DFT results

| compound | space group | system | theory | remark | result | experimental value |
|---|---|---|---|---|---|---|
| strontium cobalt tungstate | Fm-3m | - | PBEsol | - | mean atomic volume 12 Å3/atom | Sr2CoWO6 (P21/c): volume = 12.39 Å³/atom (diffraction) |
| HfZrS4 | P-3m1 | (0001)-plane biaxial strain: +1.6%, cell clamped out of plane | GW (G0W0@PBE) | - | calculated electronic band gap 1.7 eV | - |
| Al4TeSeS2 | P3m1 | under an applied pressure of 3 GPa | rVV10 | without LO-TO splitting | highest-frequency Γ mode without LO–TO splitting 466 1/cm | - |
| PdNi | R-3m | biaxial ε∥ = -2%, (0001) plane | WC | - | average DOS within approximately ±0.2 eV of the Fermi level 1.587 states/eV per atom; average band velocity magnitude at EF 2.944 10⁵ m/s; spin polarization ratio near the Fermi energy -76.42 %; largest on-site spin moment 0.794 Bohr magnetons; ΔE vs. the undeformed cell 12.42 meV atom⁻¹; mean in-plane stress σ∥ (positive = tensile) -8.820 GPa | - |
| Nb2WMoSe8 | Imm2 | - | r²SCAN+rVV10 | - | unit-cell parameter a 3.385 Å; unit-cell parameter b 26.00 Å; c lattice constant 5.866 Å; volumetric mass density 7.061 g cm⁻³; mean nearest-neighbour (NN) spacing 2.564 Å | - |
| Na2VO3 | Pnma | - | r2SCAN | - | net spin moment 0.2 μ_B/atom | - |
| TaVSe5 | I4mm | - | PBEsol | - | mean atomic volume 36 Å3/atom | - |
| PbSi2C3 | I-4m2 | - | LDA | - | E_form 0.4 eV/atom | - |
| BaSrZr2O6 | P4/mmm | - | PBE | - | volumetric mass density 5.620 g cm⁻³; mean nearest-neighbour (NN) spacing 2.267 Å; unit-cell parameter a 4.205 Å; c lattice constant 8.410 Å; mean bond length between the Zr site and its 6 nearest neighbours 2.103 Å | - |
| KY2CuS4 | Cmcm | biaxial ε∥ = -1%, (001) plane | PBE | doubtful: the differences between the cells may be largely numerical noise or rounding | hole effective mass (harmonic mean over directions) 0.658 m0 | - |
| Y2InGaO6 | R3 | - | r2SCAN | - | calculated smallest direct gap 3.625 eV | - |
| Ba2SnPbO6 | I4/m | - | r2SCAN | - | hole effective mass (harmonic mean over directions) 1.417 m0 | - |
| Mg3S2Te | P3m1 | - | PBE | - | volumetric mass density 2.762 g cm⁻³; mean nearest-neighbour (NN) spacing 2.518 Å; unit-cell parameter a 4.205 Å; c lattice constant 10.39 Å; mean bond length between the Mg site and its 4 nearest neighbours 2.589 Å | - |
| Tl6AsSbO6 | Cm | - | HSE06@PBE | - | calculated smallest direct gap 2.005 eV | - |
| Nb4AlTe8 | F-43m | biaxial ε∥ = +3%, (111) plane | PET-OMAD-S (machine-learned potential) | - | ΔE vs. the undeformed cell 13.68 meV atom⁻¹; mean in-plane stress σ∥ (positive = tensile) 2.757 GPa | - |
| In3ScN4 | P-43m | cell parameters taken from Y3ScN4 | PBE | - | mean nearest-neighbour (NN) spacing 2.211 Å; mean bond length between the In site and its 4 nearest neighbours 2.266 Å | - |